According to DFT-PBE, pre-perovskite TiPbO3 (space group I4/m, #87) (-3% (001) biaxial strain) has an average volume per atom of 14.6 Å^3/atom. In the lab, unstrained TiPbO3 (I4/m) shows a volume of 14.65 Å³/atom (293 K, diffraction).
At the r2SCAN+rVV10 level, the lead zirconium oxide PbZrO3 (space group P4mm, #99) (+2% biaxial strain parallel to (001), zero out-of-plane strain) shows a directionally averaged hole effective mass (harmonic mean) of 0.642 m_0.
At the DFT (LDA) level, PtTiS2Se2 (space group P3m1, #156) (remark: doubtful: it includes the strain energy of another functional's geometry) shows a ΔEf of -0.86 eV atom⁻¹.
According to HSE06@PBE, the gold lead sulfide Au2PbS3 (space group Cc, #9) (uniaxially strained by +1% along [010]) has a calculated Eg (direct) of 0.814 eV.